First-principles data

Crystal, Symmetry, Functional, Result, measured
Ca2Nb2O7, P21, r2SCANh, computed least direct gap 4.46 eV; computed band gap with spin-orbit coupling 4.46 eV; density 4.51 g/cm³; energy above competing phases -20 meV/atom, density 4.39 g/cm³; Ca2Nb2O7 (phase not stated): band gap 4.3 eV (powder)
orthorhombic calcium stannate, -, hybrid DFT (HSE06), computed least direct gap 4.37 eV, -
orthorhombic sodium cadmium chloride Na3Cd2Cl7, "Cmc21, #36", hybrid DFT (HSE06), computed least direct gap 4.56 eV, -
MgZn3O4, Pm-3m, hybrid DFT (HSE06), computed least direct gap 4.35 eV, "MgZn3O4 (alloy, P63mc): band gap 3.83 eV (film, optical absorption)"
spinel cadmium chromium sulfide, "Fd-3m, #227", hybrid DFT (HSE06), computed least direct gap 2.14 eV, -
Na3TaO4, P-43n, hybrid DFT (HSE06), computed least direct gap 5.26 eV; computed band gap with spin-orbit coupling 5.26 eV; density 4.36 g/cm³; energy above competing phases 107 meV/atom, -
hexagonal InGaO3, P63/mmc, hybrid DFT (HSE06), computed least direct gap 3.58 eV; computed band gap with spin-orbit coupling 3.34 eV, "InGaO3 (β-Ga2O3 type, C2/m): band gap 3.3 eV (approximate)"
trigonal ordered Ga0.5Al0.5N, "P3m1, #156", hybrid DFT (HSE06), computed least direct gap 4.20 eV; computed band gap with spin-orbit coupling 4.19 eV, -